Calculated properties

Al4SbP3 (space group P-43m, no. 215), ε_[001] = -1%, uniaxial by GW (G₀W₀@PBE) -> calculated direct gap Eg,dir 1.113 eV
Rh2Au2CSe (space group P4mm) by rev-vdW-DF2 -> lattice constant a 3.646 Å, lattice parameter c 7.471 Å, volumetric mass density 11.55 g/cm3, mean NN distance 2.245 Å
Sn3Ge4Si3 (space group R3m, no. 160) by PET-OMat-S (machine-learned potential) -> K0 54 GPa
L10 iron platinum (space group P4/mmm, no. 123), pressurized to 5 GPa by LDA -> net magnetic moment μ 1.57 μ_B/atom; vs experiment: FePt (P4/mmm) at ambient pressure: net moment = 1.7 μB/atom